Simulation summary

C5 Mo1 Si4 in P3m1, neutral carbon vacancy defect (site 5 of 5), supercell size: 40 atoms by DFT-PBEsol (remark: doubtful: the average over energy may be far from the value at the Fermi level itself, and can even change the other way) => density of states within about 0.4 eV of the Fermi level 0.262 states/eV per atom
Fe3 Mn1 in P4/mmm by DFT-r2SCAN => density of states within about 0.4 eV of the Fermi level 1.004 states/eV per atom, spin polarisation near the Fermi level 23.08 %, largest spin moment on one atom 2.441 μB
Au1 Ga1 Zn1 in P31m, indium dopant on a gold site (next to 6 Ga and 3 Zn), on 1 of 9 sublattice sites by r2SCAN+SOC => density of states within about 0.4 eV of the Fermi level 0.294 states/eV per atom
Au1 Pd1 in R-3m, biaxially strained by -0.5% in the (0001) plane ({111} in cubic notation) by DFT-PBEsol (remark: doubtful) => density of states within about 0.4 eV of the Fermi level 0.653 states/eV per atom
ordered Ta0.875Nb0.125 in Im-3m by DFT-r2SCAN => density of states within about 0.4 eV of the Fermi level 1.256 states/eV per atom
Ga1 Ge2 Sb1 Te5 in P3m1, neutral antisite tellurium on the gallium sublattice, supercell size: 36 atoms by rev-vdW-DF2 => density of states within about 0.4 eV of the Fermi level 0.309 states/eV per atom
Ge2 Sc1 Ta1 Te2 in P4mm, neutral tellurium vacancy defect (5-fold site), supercell size: 24 atoms by DFT-PBEsol => density of states within about 0.4 eV of the Fermi level 0.355 states/eV per atom
MgCuAg in Imma by DFT-PBE => density of states within about 0.4 eV of the Fermi level 0.380 states/eV per atom
Mo1 Nb1 S2 Se2 in P-6m2, neutral sulfur vacancy defect, supercell size: 24 atoms by rev-vdW-DF2 => density of states within about 0.4 eV of the Fermi level 0.307 states/eV per atom
Au1 Pd1 Sn8 in C2 by DFT-r2SCAN => density of states within about 0.4 eV of the Fermi level 0.368 states/eV per atom
Co3 Ge1 Si2 Ti3 in P-6 by revPBE => density of states within about 0.4 eV of the Fermi level 0.762 states/eV per atom, spin polarisation near the Fermi level 4.05 %, largest spin moment on one atom 0.177 μB
As1 Bi1 Ga2 in R3m, tin dopant on an arsenic site, on 1 of 13 sublattice sites by PBE+D3(BJ) => density of states within about 0.4 eV of the Fermi level 0.118 states/eV per atom
Al6 Co1 Ru3 in P3m1, neutral interstitial cobalt, supercell size: 30 atoms by DFT-PBEsol => density of states within about 0.4 eV of the Fermi level 0.551 states/eV per atom
Ag1 In1 Li2 in F-43m by BLYP => density of states within about 0.4 eV of the Fermi level 0.339 states/eV per atom
C5 Hf6 in C2/m by optB88-vdW => density of states within about 0.4 eV of the Fermi level 0.234 states/eV per atom
body-centered cubic Ba by DFT-r2SCAN => density of states within about 0.4 eV of the Fermi level 1.413 states/eV per atom, shear modulus (Hill average) 6.06 GPa, Young's modulus (Hill average) 14.68 GPa, elastic constant C11 12.79 GPa, elastic constant C12 6.35 GPa, elastic constant C44 9.23 GPa; vs experiment: shear modulus = 4.86 GPa (A2, 298 K), Young's modulus = 12.8 GPa (bcc, 300 K, annealed), C11 = 12.6 GPa (single crystal), C12 = 8 GPa (single crystal), C44 = 9.5 GPa (300 K, inelastic neutron scattering)